ScGa$_{2}$Al$_{2}$N$_{5}$ (P$\bar{1}$) by DFT (PBE) → ρ 5.316 g cm⁻³, average distance from each atom to its closest neighbor 2.058 Å, unit-cell edge length a 5.205 Å, unit-cell edge length b 6.004 Å, c-axis length 6.735 Å
Mn$_{2}$Co$_{5}$Pt$_{3}$ (P3m1) by DFT (PBEsol) (remark: doubtful) → ρ 13.74 g cm⁻³, average distance from each atom to its closest neighbor 2.449 Å, unit-cell edge length a 2.591 Å, c-axis length 20.58 Å, average of the 12 shortest interatomic distances from the Mn site 2.487 Å
Ca$_{2}$CuBiO$_{4}$ (P4/mmm) by DFT (PBE) → ρ 5.853 g cm⁻³, average distance from each atom to its closest neighbor 2.260 Å, unit-cell edge length a 4.299 Å, c-axis length 6.396 Å, average of the 4 shortest interatomic distances from the Bi site 2.150 Å
ZnNiPCl (I$\bar{4}$m2) by DFT (PBE) → ρ 4.635 g cm⁻³, average distance from each atom to its closest neighbor 2.358 Å, unit-cell edge length a 4.629 Å, c-axis length 12.74 Å, average of the 5 shortest interatomic distances from the Zn site 2.439 Å
MnFeCoNi$_{5}$ (Pmmm) by DFT (PBEsol) → ρ 9.003 g cm⁻³, average distance from each atom to its closest neighbor 2.446 Å, unit-cell edge length a 3.536 Å, unit-cell edge length b 4.915 Å, c-axis length 4.916 Å, average of the 12 shortest interatomic distances from the Fe site 2.466 Å
MoMnZnAl$_{9}$ (P$\bar{6}$m2) by DFT (PBE) → ρ 3.951 g cm⁻³, average distance from each atom to its closest neighbor 2.640 Å, unit-cell edge length a 8.762 Å, c-axis length 2.902 Å, average of the 14 shortest interatomic distances from the Zn site 3.087 Å
MnPtAgPb (P$\bar{4}$3m) by DFT (PBEsol) → ρ 13.01 g cm⁻³, average distance from each atom to its closest neighbor 2.784 Å, unit-cell edge length a 6.609 Å
Hf$_{2}$VRh (Cmmm) by DFT (PBEsol) → ρ 12.44 g cm⁻³, average distance from each atom to its closest neighbor 2.784 Å
NiAuAl (I-4m2) by DFT (PBE) → ρ 9.141 g cm⁻³, average distance from each atom to its closest neighbor 2.573 Å, unit-cell edge length a 4.431 Å, c-axis length 5.229 Å, average of the 8 shortest interatomic distances from the Au site 2.573 Å
WMoP₂Cl₂ (P6̄m2, No. 187) by PBE+D3(BJ) → ρ 6.709 g cm⁻³, average distance from each atom to its closest neighbor 2.494 Å, unit-cell edge length a 3.031 Å, c-axis length 12.84 Å, average of the 3 shortest interatomic distances from the Cl site 2.507 Å
Ca$_{3}$In (Fm$\bar{3}$m), -1% (001) biaxial strain by r2SCAN meta-GGA → ρ 3.015 g cm⁻³, average distance from each atom to its closest neighbor 3.478 Å, minimum first-shell distance around Ca 3.478 Å, longest Ca–X distance (X = first-shell neighbor) 3.478 Å, perpendicular strain ε$_{⊥}$ along the (001) normal 1.292 %
MgMnSe$_{2}$ (I4$_{1}$/amd) by DFT (PBE) → ρ 4.810 g cm⁻³, average distance from each atom to its closest neighbor 2.723 Å, unit-cell edge length a 7.733 Å, c-axis length 10.96 Å, average of the 6 shortest interatomic distances from the Mg site 2.752 Å
Ag2AuSn (Pmm2) by DFT (PBE) → ρ 11.34 g cm⁻³, average distance from each atom to its closest neighbor 2.972 Å, unit-cell edge length a 4.893 Å, unit-cell edge length b 6.138 Å, c-axis length 5.184 Å, average of the 12 shortest interatomic distances from the Au site 3.017 Å
CSi$_{2}$ (Cm) by DFT (PBE) → ρ 2.915 g cm⁻³, average distance from each atom to its closest neighbor 1.836 Å, unit-cell edge length a 11.90 Å, unit-cell edge length b 2.957 Å, c-axis length 9.720 Å, β (conventional cell) 114.7 °
KLaZr$_{2}$O$_{6}$ (Pmm2) by r2SCAN meta-GGA → ρ 5.334 g cm⁻³, average distance from each atom to its closest neighbor 2.190 Å, unit-cell edge length a 4.114 Å, c-axis length 4.147 Å, average of the 6 shortest interatomic distances from the Zr site 2.086 Å
La2PdO4 (Cmce) by DFT (PBE) → ρ 6.954 g cm⁻³, average distance from each atom to its closest neighbor 2.243 Å, unit-cell edge length a 5.441 Å, unit-cell edge length b 16.34 Å, c-axis length 4.816 Å, average of the 4 shortest interatomic distances from the Pd site 2.037 Å [lab value: La2PdO4 (I4/mmm): density 7.177 g/cm³ (powder, X-ray)]
antiperovskite Ti$_{3}$AlN, uniaxially strained by +3% along [110] by DFT (PBE) → ρ 4.328 g cm⁻³, average distance from each atom to its closest neighbor 2.227 Å, minimum first-shell distance around Al 2.892 Å, longest Al–X distance (X = first-shell neighbor) 3.006 Å, average lateral strain -1.129 %
zinc blende ZnSe, -1% (001) biaxial strain by DFT (PBE) → ρ 5.138 g cm⁻³, average distance from each atom to its closest neighbor 2.475 Å, minimum first-shell distance around Se 2.475 Å, longest Se–X distance (X = first-shell neighbor) 2.475 Å [lab value: unstrained ZnSe (F-43m): density 5.26 g/cm³ (theoretical density)]
fcc Pd by DFT (PBEsol) → ρ 12.17 g cm⁻³, average distance from each atom to its closest neighbor 2.738 Å, unit-cell edge length a 3.873 Å, average of the 12 shortest interatomic distances from the Pd site 2.738 Å [lab value: density 12 g/cm³ (at STP), a = 3.89 Å (fcc, 298 K)]
CoTiF6 (Fm-3m), -1.5% biaxial strain in the (001) plane by r2SCAN meta-GGA (remark: not the ground state) → ρ 3.220 g cm⁻³, average distance from each atom to its closest neighbor 1.872 Å, minimum first-shell distance around Ti 1.860 Å, longest Ti–X distance (X = first-shell neighbor) 1.863 Å
InAl$_{5}$N$_{6}$ (P3m1) by DFT (PBEsol) → ρ 4.102 g cm⁻³, average distance from each atom to its closest neighbor 1.904 Å, unit-cell edge length a 3.160 Å, c-axis length 15.63 Å, average of the 4 shortest interatomic distances from the In site 2.091 Å
O3-NaScO2 (R-3m) by DFT (PBE) → ρ 3.469 g cm⁻³, average distance from each atom to its closest neighbor 2.221 Å, unit-cell edge length a 3.177 Å, c-axis length 16.41 Å, average of the 6 shortest interatomic distances from the Sc site 2.144 Å [lab value: a = 3.166, c = 16.27 Å (diffraction)]
Hf$_{2}$ZrGeO$_{8}$ (C2/m) by DFT (PBEsol) → ρ 8.593 g cm⁻³, average distance from each atom to its closest neighbor 2.032 Å, unit-cell edge length a 12.38 Å, unit-cell edge length b 3.459 Å, c-axis length 5.915 Å, β (conventional cell) 98.08 °
Ba2ZrHfO6 (P4/mmm) by DFT (PBE) → ρ 7.122 g cm⁻³, average distance from each atom to its closest neighbor 2.274 Å, unit-cell edge length a 5.955 Å, c-axis length 4.210 Å, average of the 5 shortest interatomic distances from the Hf site 2.097 Å
PdAuSb (P4/nmm) by DFT-LDA → ρ 11.70 g cm⁻³, average distance from each atom to its closest neighbor 2.681 Å, unit-cell edge length a 4.531 Å, c-axis length 5.878 Å, average of the 10 shortest interatomic distances from the Pd site 2.924 Å
Ca$_{3}$Ag$_{3}$AsP$_{2}$ (P3) by r2SCAN meta-GGA → ρ 5.254 g cm⁻³, average distance from each atom to its closest neighbor 2.774 Å, unit-cell edge length a 7.091 Å, c-axis length 8.429 Å
Ge$_{5}$HfN$_{8}$ (I$\bar{4}$) by DFT-LDA → ρ 6.619 g cm⁻³, average distance from each atom to its closest neighbor 1.845 Å, unit-cell edge length a 6.915 Å, c-axis length 6.861 Å, average of the 4 shortest interatomic distances from the Hf site 1.987 Å
CaMnSe$_{3}$ (I4/m), +1.5% (110) biaxial strain by DFT (PBE) (remark: not the ground state; doubtful: the cells may differ in a second way, such as a distortion that only some of them made, so their differences needn't come from the stated change) → ρ 4.805 g cm⁻³, average distance from each atom to its closest neighbor 2.607 Å, minimum first-shell distance around Mn 2.390 Å, longest Mn–X distance (X = first-shell neighbor) 2.450 Å, perpendicular strain ε$_{⊥}$ along the (110) normal -0.598 %
Ag2InAlO4 (P1) by DFT (PBE) → ρ 6.595 g cm⁻³, average distance from each atom to its closest neighbor 2.024 Å, unit-cell edge length a 6.252 Å, unit-cell edge length b 6.515 Å, c-axis length 8.290 Å
PrZnPO (R-3m) by DFT (PBEsol) → ρ 6.229 g cm⁻³, average distance from each atom to its closest neighbor 2.354 Å, unit-cell edge length a 3.914 Å, c-axis length 30.52 Å, average of the 4 shortest interatomic distances from the Pr site 2.335 Å [lab value: a = 3.986, c = 31.054 Å]
MgCo$_{4}$S$_{6}$ (R$\bar{3}$) by DFT (PBEsol) → ρ 5.083 g cm⁻³, average distance from each atom to its closest neighbor 2.260 Å, unit-cell edge length a 5.699 Å, c-axis length 15.76 Å, average of the 6 shortest interatomic distances from the Co site 2.288 Å
Al$_{4}$P$_{3}$As (Cm) by DFT (PBEsol) → ρ 2.724 g cm⁻³, average distance from each atom to its closest neighbor 2.376 Å, unit-cell edge length a 12.94 Å, unit-cell edge length b 3.905 Å, c-axis length 6.756 Å, β (conventional cell) 100.1 °